First-principles data

At the r2SCAN+SOC level, CoAl2 (space group I4/mmm) shows a calculated band gap Eg of 0.00 eV.
According to MS-B86bl, HfZrSiO6 (space group I4mm) has a calculated band gap Eg of 0.82 eV.
According to HSE06 hybrid DFT, Re3VS4Te4 (space group #160) has a calculated band gap Eg of 0.00 eV.
According to TPSS, ordered Ta0.5Nb0.5Ir3 (space group #187) (+3% biaxial strain in the (0001) plane) has a calculated band gap Eg of 0.00 eV.
According to r2SCAN meta-GGA, perovskite KTaO3 has a calculated band gap Eg of 2.63 eV. In the lab, it shows a band gap of 3.5 eV (perovskite).
According to r2SCAN meta-GGA, NaRuFeP2 (space group #22) (I-4m2 order) has a calculated band gap Eg of 0.00 eV.
At the r2SCAN meta-GGA level, ordered Ta0.25Nb0.75N (space group #8) shows a calculated band gap Eg of 0.57 eV.
At the HSE06 hybrid DFT level, B20 CrGe (space group #198) (+1.5% uniaxial strain along [111], other dimensions held) shows a calculated band gap Eg of 0.00 eV.
At the r2SCAN+SOC level, Nb3AlN (space group #63) shows a calculated band gap Eg of 0.00 eV.
At the HSEsol level, Mo3S4Te2 (space group #156) shows a calculated band gap Eg of 0.00 eV.
At the HSE06 hybrid DFT level, Ca6Cd2N (space group #225) (+1% biaxial strain in the (111) plane) shows a calculated band gap Eg of 0.00 eV.
At the HSE06+D3(BJ) level, C40H24S2 (space group #2) (at 1 GPa) shows a calculated band gap Eg of 1.12 eV. Experimentally, C40H24S2 (P-1) has an optical gap of 1.81 eV (film, UV-vis absorption onset).
At the HSE12s level, Zr4MoGa3 (space group #140) shows a calculated band gap Eg of 0.00 eV.
According to vdW-DF, Ge6SnSe8 (space group #148) (+1.2% shear strain between [1-100] and [0001]) has a calculated band gap Eg of 0.51 eV.
According to HSE06 hybrid DFT, ordered Sn0.5Si0.5O2 (space group #149) has a calculated band gap Eg of 3.83 eV.
At the r2SCAN-L level, Ag2CoSiTe4 (space group #121) shows a calculated band gap Eg of 0.00 eV.